DFT results

When monoclinic CdNa2Ge2Se6 in Cc, monoclinic is calculated with optB88-vdW, the calculated band gap is 1.2 eV.

When monoclinic Al4W in Cm, monoclinic is calculated with LAK, the formation energy is -0.1 eV per atom.

In the lab, Ba3InS4Cl (I4/mcm) shows a = 8.361, c = 14.381 Å (296 K, diffraction). We ran r2SCAN+D4 on Ba3InS4Cl in I4/mcm and found that its lattice constant a is 8.366 Å and its lattice constant c is 14.454 Å.

In experiments on ZrSe3 (P21/m), a = 5.411, b = 3.749, c = 9.44 Å (on the paper's own axes). When monoclinic ZrSe3 in P21/m, monoclinic is calculated with r2SCAN meta-GGA, the lattice constant a is 5.485 Å, the lattice constant b is 3.780 Å, the lattice constant c is 9.747 Å and the cell angle β is 97.59 degrees.

When orthorhombic Ru3Ba4O10 in Cmce, orthorhombic is calculated with HSE06 hybrid DFT, the volume is 15 Å³ per atom.

When hexagonal Co3Nb in P63mc, hexagonal is calculated with r2SCAN+rVV10, the spin moment of Nb is 0.30 μB and the spin moment of Co is 1.80 μB.

As measured, LiTaO3 (R3c) has a longitudinal speed of sound of 6.2 km/s (single crystal), a transverse speed of sound of 3.514 km/s (trigonal, 298 K, Hill average of measured adiabatic single-crystal elastic constants) and a Debye temperature of 452 K (single crystal, diffraction). When ferroelectric LiTaO3 in R3c is calculated with revPBE, the longitudinal speed of sound is 5.42 km/s, the transverse speed of sound is 3.24 km/s and the Debye temperature is 478 K.

In the lab, Hg2Pt (P4/mmm) shows a volume of 21.33 Å³/atom (diffraction). When tetragonal Hg2Pt in P4/mmm, tetragonal is calculated with SCAN, the volume is 22 Å³ per atom.